Calculations on a substitutional As impurity at the Se site (AsSe) in ordered W0.5Mo0.5SeTe (P-6m2, hexagonal) (on 1 of 8 sublattice sites) with DFT (LDA) yield a calculated largest gap near EF of 0.407 eV and a calculated E_LUMO − E_HOMO of 0.000 eV.
With HSE06@PBE, we obtain for Ga2AlP3 (Imm2, orthorhombic) a calculated largest gap near EF of 2.276 eV and a calculated E_LUMO − E_HOMO of 2.276 eV.
With DFT-PBEsol, we obtain for a substitutional Pb impurity at the Na site (PbNa) (site 2 of 2) in ordered NaTa0.5Nb0.5O3 (R3, rhombohedral) (on 1 of 6 sublattice sites) a calculated largest gap near EF of 2.295 eV and a calculated E_LUMO − E_HOMO of 0.000 eV.
With DFT (LDA), we obtain for ordered MgSe0.5Te0.5 (Pmn21, orthorhombic) a calculated largest gap near EF of 1.671 eV and a calculated E_LUMO − E_HOMO of 1.671 eV.
Calculations on P substituting for O in Ti2N2O (Cmc21) (1 in 6) with DFT-PBEsol (remark: doubtful: it relaxed to a cell whose proportions differ from the given one's by over 8%) yield a calculated largest gap near EF of 0.589 eV and a calculated E_LUMO − E_HOMO of 0.561 eV.
With mBJ, we obtain for a substitutional Cd impurity at the Sc site (CdSc) in zinc blende scandium nitride (on 1 of 16 sublattice sites) a calculated largest gap near EF of 3.101 eV and a calculated E_LUMO − E_HOMO of 0.000 eV. Measurements on undoped ScN (Fm-3m) find a band gap of 0.9 eV.
With DFT (LDA), we obtain for a neutral Hf-on-Zr antisite (site 2 of 2) in HfZr3O8 (Amm2) (24-atom cell) a calculated largest gap near EF of 4.091 eV and a calculated E_LUMO − E_HOMO of 4.091 eV.
With GLLB-SC, we obtain for ordered MoS1.5Se0.5 (P3m1, trigonal) a calculated largest gap near EF of 1.120 eV and a calculated E_LUMO − E_HOMO of 1.120 eV. When MoS1.5Se0.5 (alloy, P63/mmc) is measured, the optical gap is 1.79 eV (1 layer, photoluminescence).